We ran MS2 on a sheet of In2SeS (+1.2% biaxial strain in its plane) (remark: doubtful) and found that its ionisation energy is 6.40 eV.
We ran PW91 on Ga₂Al₂Sr (P-3m1) and found that its calculated band gap Eg is 0.00 eV.
When Bi₃Sb₅ (R3m) is calculated with GGA-PBEsol (remark: doubtful: the gap is so narrow that the bands may be crossed or inverted), the calculated smallest direct gap is 0.106 eV.
We ran GGA-PBEsol on rubidium tin bromide (Pm-3m) (+1% isotropic strain within the (111) plane) (remark: doubtful: the gap is so narrow that the bands may be inverted) and found that its effective mass of electrons is 0.06 m_0.
We ran r²SCAN on BaSrHf2O6 (P4/mmm) (at 6 GPa) and found that its calculated smallest direct gap is 4.552 eV.
We ran MACE-MPA-0 (machine-learned potential) on soda niter (sodium nitrate) and found that its lowest optical phonon frequency at Γ (imaginary shown as negative) is 59.89 1/cm.
When Al₃LuO₆ (R3) is calculated with MACE-MPA-0+D3(BJ) (machine-learned potential), the lowest optical phonon frequency at Γ (imaginary shown as negative) is 160.7 1/cm.
We ran GGA-PBEsol on Co₄TiSc (F-43m) and found that its volume per atom is 12.2 Å³ per atom.
We ran GGA-PBE on a sheet of Y2C2IBr (+1.5% uniaxial strain in its plane, at right angles to a shortest lattice vector) (remark: doubtful: the k-mesh, or the interpolation on it, may be too coarse) and found that its density of electronic states g(E) within roughly 0.2 eV on either side of the Fermi level is 0.320 states/eV per atom.
We ran GGA-PBEsol on SnHf₃O₈ (P2/m) and found that its calculated smallest direct gap is 3.111 eV.
When a two-dimensional crystal of GeBi₂STe₃ is calculated with DFT-LDA, the effective mass of electrons is 0.09 m_0.
When anatase titania (I4₁/amd) (uniaxial strain ε = +0.5% along [110]) is calculated with GW (G0W0@PBEsol), the calculated smallest direct gap is 3.937 eV. In the lab, unstrained TiO2 (anatase, I41/amd) shows a smallest direct gap of 3.98 eV (experiment quoted from earlier work).
When a two-dimensional crystal of vanadium(III) oxybromide (cell parameters taken from TiOBr) is calculated with WC, the electron work function is 5.11 eV.
We ran PET-OMAD-S (machine-learned potential) on WTiO₅ (Pmn2₁) (+1.2% isotropic strain within the (001) plane) and found that its ΔE vs. the undeformed cell is 2.949 meV per atom and its mean in-plane stress σ∥ (positive = tensile) is 2.950 GPa.
We ran r²SCAN on mercury(II) arsenide (Pn-3m) and found that its density of electronic states g(E) within roughly 0.2 eV on either side of the Fermi level is 0.459 states/eV per atom.
We ran PET-OMAD-S+D3(BJ) (machine-learned potential) on trigonal tellurium ([1-100]–[0001] shear strain: +3%) (remark: doubtful: it relaxed to a cell whose proportions differ from the given one's by over 8%) and found that its ΔE vs. the undeformed cell is 2.131 meV per atom and its shearing stress (τ) is 0.782 GPa.
When CSi₂O₆ (C2) is calculated with DFT-LDA, the calculated band gap Eg is 6.09 eV.
We ran HSE06@PBE on HgMgSe₂ (R3m) (-1.6% isotropic strain within the (0001) plane) and found that its calculated smallest direct gap is 1.000 eV.
We ran r2SCAN+D3(BJ) on LiNO3 (R3m) and found that its directional harmonic mean hole mass ⟨1/mh*⟩⁻¹ is 1.959 m_0.
When 6H-silicon carbide (+1.5% isotropic strain within the (0001) plane) is calculated with HSE06@PBE, the calculated smallest direct gap is 4.175 eV. When unstrained SiC (3C, F-43m) is measured, the smallest direct gap is 6.0 eV (298 K).
We ran rev-vdW-DF2 on SnPbS₂ (R-3m) and found that its calculated band gap Eg is 0.00 eV. In the lab, SnPbS2 (Pnma) shows an optical gap of 1.05 eV.
We ran HSE on wurtzite indium(III) arsenide (P6₃mc) and found that its calculated smallest direct gap is 0.261 eV. Measurements on InAs (wurtzite, P63mc) find a band gap of 0.44 eV (nanostructure, 300 K, polarized photocurrent spectroscopy).
We ran GGA-PBEsol on Ni₂La (P6/mmm) and found that its volume per atom is 18.5 Å³ per atom. Experiment gives Ni2La (Fd-3m) a volume of 15.86 Å³/atom (diffraction).
When tantala (Cmmm) is calculated with SevenNet-0 (machine-learned potential), the volume per atom is 14.1 Å³ per atom. When Ta2O5 (Pmmm) is measured, the volume is 12.73 Å³/atom (diffraction).
We ran revTPSS on hexagonal BiRb₃ (P6₃/mmc) (remark: doubtful: it includes the strain energy of another functional's geometry) and found that its formation energy per atom is -0.27 eV atom⁻¹.
We ran GGA-PBEsol on zinc metastannate (R32) (+2% isotropic strain within the (0001) plane) and found that its ΔE vs. the undeformed cell is 8.702 meV per atom and its mean in-plane stress σ∥ (positive = tensile) is 6.232 GPa.
When B1 scandium mononitride (+1.5% isotropic strain within the (001) plane) is calculated with GGA-PBE (remark: without LO-TO splitting), the highest optical phonon frequency at Γ is 311 1/cm. When ScN (Fm-3m) is measured, the highest zone-centre phonon is 340.7 cm⁻¹ (film, spectroscopic ellipsometry).
When IrCu (P4/mmm) is calculated with GGA-PBE (remark: without LO-TO splitting), the highest optical phonon frequency at Γ is 237 1/cm.
When HgBaGeSe₄ (Ama2) ([001]–[010] shear strain: +5.4%) is calculated with LAK, the directional harmonic mean hole mass ⟨1/mh*⟩⁻¹ is 0.817 m_0.
When PbAuNd (P6₃/mmc) is calculated with GGA-PBEsol, the total magnetic moment per atom is 1.24 Bohr magnetons per atom.
When TiMo3N4 (P2/m) is calculated with r²SCAN, the density of electronic states g(E) within roughly 0.2 eV on either side of the Fermi level is 0.431 states/eV per atom.
When AlIr₃ (Pm-3m) is calculated with r²SCAN, the density of electronic states g(E) within roughly 0.2 eV on either side of the Fermi level is 0.992 states/eV per atom and the average electron speed at the Fermi level is 3.460 10⁵ m/s.